hexagonal tungsten monocarbide, (0001) plane strained biaxially by -1.5%
functional: PET-OMat-S (machine-learned potential)
atomic volume: 10.3 A^3/atom
experimental value: unstrained WC (P-6m2): volume 10.38 Å³/atom (diffraction)

Al2 Ga1 Lu1 O6 (R3)
functional: MACE-MPA-0 (machine-learned potential)
atomic volume: 10.0 A^3/atom

As3 Ca2 In3 (P4mm), uniaxial [110] strain of +1%
functional: DFT (PBEsol)
atomic volume: 23.2 A^3/atom

Hf1 O6 Pb2 Ti1 (I4mm)
functional: DFT (PBEsol)
atomic volume: 13.1 A^3/atom

GeSiO4 (C2), at 3 GPa
functional: DFT (LDA)
atomic volume: 13.4 A^3/atom

As1 Ga1 In1 N1 (R3m)
functional: DFT (PBE)
atomic volume: 19.6 A^3/atom

Hf1 S6 Zr2 (P-3m1)
functional: rev-vdW-DF2
atomic volume: 18.9 A^3/atom

tetragonal lead(II) titanate, uniaxial [110] strain of -1.5%
functional: PET-OMat-S+D3(BJ) (machine-learned potential)
remark: doubtful: it relaxed to a cell whose proportions differ from the given one's by over 8%
atomic volume: 13.1 A^3/atom
experimental value: unstrained PbTiO3 (P4mm): volume 12.63 Å³/atom (diffraction)

dilead trioxide (Pb2O3) (Cmcm)
functional: rev-vdW-DF2
atomic volume: 15.5 A^3/atom
experimental value: Pb2O3 (P21/c): volume 15.28 Å³/atom (diffraction)

GaAlBN3 (P3m1)
functional: MACE-MPA-0 (machine-learned potential)
atomic volume: 9.4 A^3/atom

Cd2 S1 Se1 (P3m1)
functional: MACE-MPA-0+D3(BJ) (machine-learned potential)
atomic volume: 27.1 A^3/atom

ZnAg2Ge (Fm-3m)
functional: PW91
atomic volume: 17.6 A^3/atom

VMnP (P4/nmm), +3% biaxial strain in the (110) plane
functional: MACE-MPA-0 (machine-learned potential)
atomic volume: 12.3 A^3/atom

Si3C2 (Imm2)
functional: rev-vdW-DF2
atomic volume: 12.3 A^3/atom

Ge2 S2 Sc2 Te3 (Cm), at 1.5 GPa
functional: DFT (PBE)
atomic volume: 25.6 A^3/atom

Ge5 Si1 (Imm2), (001) plane strained biaxially by +0.5%
functional: SevenNet-0 (machine-learned potential)
atomic volume: 23.1 A^3/atom

LaTaN2O (Fmmm), -1% uniaxial strain along [010]
functional: PET-MAD-S 1.6 (machine-learned potential)
atomic volume: 13.0 A^3/atom

Hf1 Si2 Ti1 (P2_1/m), uniaxial [010] strain of +1%
functional: DFT (LDA)
atomic volume: 15.4 A^3/atom

TaNbN2 (P-6), +3% uniaxial strain along [0001]
functional: DFT (PBE)
atomic volume: 11.8 A^3/atom

Bi2MnFeO6 (P4/mmm), at 16 GPa
functional: SevenNet-0 (machine-learned potential)
atomic volume: 11.3 A^3/atom

Hf2 N5 Nb1 Ti2 (R3m), (0001) plane strained biaxially by -0.5%
functional: DFT (PBE)
atomic volume: 10.6 A^3/atom

C1 N1 Ru1 W1 (P3m1)
functional: SevenNet-l3i5 (machine-learned potential)
atomic volume: 10.6 A^3/atom

4H-carborundum (P6_3mc), (0001) plane strained biaxially by +2.25%
functional: PET-OMat-S (machine-learned potential)
atomic volume: 10.9 A^3/atom
experimental value: unstrained SiC (24-layer polytype, R3m): volume 10.37 Å³/atom (diffraction)

Sr2LaNi4O8 (Amm2)
functional: PBE+U
atomic volume: 13.8 A^3/atom